1. In3GaN3As (P3m1), +2% biaxial strain in the (11-20) plane: GFN1-xTB (tight binding) (remark: without LO-TO splitting) highest Γ-point phonon frequency 438 cm^-1
2. Li2TaNbO6 (R-3): SevenNet-0 (machine-learned potential) (remark: without LO-TO splitting) highest Γ-point phonon frequency 859 cm^-1
3. InGaN2 (P3m1), +1% biaxial strain in the (0001) plane: SevenNet-l3i5 (machine-learned potential) (remark: without LO-TO splitting) highest Γ-point phonon frequency 604 cm^-1
4. AlB3As4 (P-43m): PET-OMat-S (machine-learned potential) (remark: without LO-TO splitting) highest Γ-point phonon frequency 622 cm^-1
5. CdZnAsCl (R3m): PBEsol+D3(BJ) (remark: without LO-TO splitting) highest Γ-point phonon frequency 258 cm^-1
6. B2 CoGa (Pm-3m), -1.2% uniaxial strain along [110]: AM05 (remark: without LO-TO splitting) highest Γ-point phonon frequency 249 cm^-1
7. InScSTe2, two-dimensional crystal, -1% biaxial strain in its plane: PBEsol (remark: without LO-TO splitting) highest Γ-point phonon frequency 287 cm^-1
8. BN, sheet: LDA (remark: without LO-TO splitting) highest Γ-point phonon frequency 1396 cm^-1
9. ZrPtSi (Pnma), +1.5% biaxial strain in the (001) plane: MACE-MPA-0 (machine-learned potential) (remark: without LO-TO splitting) highest Γ-point phonon frequency 324 cm^-1
10. GaAlAsSb (P3m1), -0.8% uniaxial strain along [0001]: LDA (remark: without LO-TO splitting) highest Γ-point phonon frequency 332 cm^-1
11. 1T-RhTe2 (P-3m1): PBE (remark: without LO-TO splitting) highest Γ-point phonon frequency 180 cm^-1
12. InGa3SeS3 (P3m1), +1.6% biaxial strain in the (0001) plane: PBE+D3(BJ) (remark: without LO-TO splitting) highest Γ-point phonon frequency 327 cm^-1
13. Ba2TiRuO6 (Fm-3m): PBEsol (remark: without LO-TO splitting) highest Γ-point phonon frequency 731 cm^-1
14. ordered Ga0.5Al0.5Sb (P-4m2): MACE-MPA-0+D3(BJ) (machine-learned potential) (remark: without LO-TO splitting) highest Γ-point phonon frequency 300 cm^-1
15. ordered CdSe0.5Te0.5 (P-4m2): PBE (remark: without LO-TO splitting) highest Γ-point phonon frequency 155 cm^-1
16. MgZn5O6 (Cm): SevenNet-0 (machine-learned potential) (remark: without LO-TO splitting) highest Γ-point phonon frequency 549 cm^-1
17. PbSnSTe (R3m), at 0.5 GPa: PET-OMAD-S (machine-learned potential) (remark: without LO-TO splitting) highest Γ-point phonon frequency 166 cm^-1
18. ordered GaSe0.75S0.25 (P3m1): PET-OMat-S+D3(BJ) (machine-learned potential) (remark: without LO-TO splitting) highest Γ-point phonon frequency 321 cm^-1 [measured: GaSe0.75S0.25 (alloy, P-6m2): highest zone-centre phonon 324.9 cm⁻¹ (300 K, Raman scattering)]
19. Co6Ge2Si (P-6): PET-OMat-S (machine-learned potential) (remark: without LO-TO splitting) highest Γ-point phonon frequency 374 cm^-1
20. AlB2N3 (Fmm2), at 3 GPa: r2SCAN+rVV10 (remark: without LO-TO splitting) highest Γ-point phonon frequency 1242 cm^-1
21. ThIn4C4 (I4/m): PET-OMat-S (machine-learned potential) (remark: without LO-TO splitting) highest Γ-point phonon frequency 527 cm^-1
22. PtAg3 (Pm-3m): PBE (remark: without LO-TO splitting) highest Γ-point phonon frequency 170 cm^-1
23. GaBPSb (P3m1): PBEsol+D3(BJ) (remark: without LO-TO splitting) highest Γ-point phonon frequency 685 cm^-1
24. 2H-Au, +3.6% shear strain between [1-100] and [0001]: r²SCAN (remark: without LO-TO splitting) highest Γ-point phonon frequency 135 cm^-1
25. rock-salt ScC (Fm-3m): LDA (remark: without LO-TO splitting) highest Γ-point phonon frequency 441 cm^-1
26. zincblende AlSb, -2% uniaxial strain along [111]: PBE (remark: without LO-TO splitting) highest Γ-point phonon frequency 312 cm^-1 [measured: unstrained AlSb (F-43m): highest zone-centre phonon 319 cm⁻¹ (infrared reststrahlen reflectivity)]
27. ordered Mg0.375Cd0.625O (P3m1): MACE-MPA-0 (machine-learned potential) (remark: without LO-TO splitting) highest Γ-point phonon frequency 558 cm^-1
28. Al2AsSb (P4/mmm), at 4 GPa: PBEsol (remark: without LO-TO splitting) highest Γ-point phonon frequency 306 cm^-1
29. CaSrZr2O6 (Cmmm): rigid-ion Morse (force field) (remark: without LO-TO splitting) highest Γ-point phonon frequency 880 cm^-1
30. TiTaC2 (Pmmn), +1.5% shear strain between [001] and [100]: PET-MAD-S 1.6 (machine-learned potential) (remark: without LO-TO splitting) highest Γ-point phonon frequency 640 cm^-1
31. AlPO4 (I-4): PBEsol (remark: without LO-TO splitting) highest Γ-point phonon frequency 1093 cm^-1
32. 2H-Si0.5Ge0.5, +2% uniaxial strain along [1-100]: PET-MAD-S 1.6 (machine-learned potential) (remark: without LO-TO splitting) highest Γ-point phonon frequency 411 cm^-1 [measured: Si0.5Ge0.5 (diamond-type random alloy, Fd-3m): highest zone-centre phonon 490 cm⁻¹ (film, 300 K, Raman scattering)]